Computed values

Q: What does PBE give for Ba4MgZnAs4 [I222] ((001) in-plane biaxial strain of -2.25%)?
A: The mean electron effective mass is 0.36 m_e.

Q: What does PBE give for Y2In2AlN5 [Imm2] (at 3 GPa)?
A: The calculated smallest direct gap is 1.560 eV.

Q: What does PBEsol give for NaH [Fm-3m]?
A: The calculated band gap is 3.6 eV.

Q: What does PBE give for B2 RhAl [Pm-3m]?
A: The Drude plasma energy (mean over directions) is 4.843 eV and the resistivity times mean free path, ρλ (mean over directions) is 17.12 10⁻¹⁶ Ω m².

Task: estimate the PBE result for AuNi3Ag2Sn2 [Pmm2].
Answer: density of states within about 0.2 eV of the Fermi level 0.553 states/eV per atom

Q: What does PBEsol give for an ultrathin sheet of ZrSe2 (uniaxial strain of +1.2% parallel to the shortest primitive vector)?
A: The mean distance to the nearest neighbour is 2.671 Å, the height between the outermost atoms is 3.141 Å, the shortest distance from Zr to its first shell of neighbours is 2.671 Å, the longest distance from Zr to its first shell of neighbours is 2.681 Å and the transverse strain in the plane is -0.244 %.

Q: What does PBE give for Cr2Tl [I4/mmm] ((001) in-plane biaxial strain of +3%)?
A: The volume is 16 Å³/atom.

Task: estimate the LAK result for TiZrO4 [R-3m] (under 20 GPa pressure).
Answer: calculated band gap 2.4 eV
In experiments on TiZrO4 (alloy, Pbcn) at ambient pressure, the band gap is 3.65 eV (diffuse reflectance at room temperature).

Q: What does PBEsol give for PtSe [P63/mmc]?
A: The formation energy is -0.1 eV/atom.

Task: estimate the MACE-MPA-0+D3(BJ) (machine-learned potential) result for Al4PAs2Sb [P3m1].
Answer: elastic constant C44 30.12 GPa, Poisson's ratio (Hill average) 0.324, Vickers hardness (empirical estimate) 5.028 GPa, longitudinal speed of sound in a polycrystal 5.930 km/s, transverse speed of sound in a polycrystal 3.024 km/s and elastic Debye temperature 352.7 K

Q: What does rVV10 give for Ni11Ge2Te4 [P4mm] ((001) in-plane biaxial strain of +1%)?
A: The strain normal to the (001) plane is -1.317 %.

Task: estimate the LDA result for Sn5S4Se [I4/mmm] (in the Pb5S4Se lattice).
Answer: mean distance to the nearest neighbour 2.872 Å and mean distance from the Sn site to its 6 nearest neighbours 2.946 Å

Task: estimate the rev-vdW-DF2 result for WMo3Te8 [Imm2] (at 3 GPa).
Answer: hole mass (harmonic mean over directions) 0.752 m_e

Q: What does HSE06@PBE give for CdS [P63mc] (in the CdSe lattice)?
A: The calculated band gap is 1.6 eV.
Experiment gives unstrained CdS (P63mc) a band gap of 2.42 eV (bulk).

Task: estimate the PW91 result for CoCu [P-6m2].
Answer: formation energy 0.1 eV/atom

Q: What does SevenNet-0+D3(BJ) (machine-learned potential) give for InAlPAs [P3m1] ((0001) in-plane biaxial strain of -1%)?
A: The energy relative to the unstrained cell is 1.925 meV/atom and the mean in-plane stress, positive in tension is -1.292 GPa.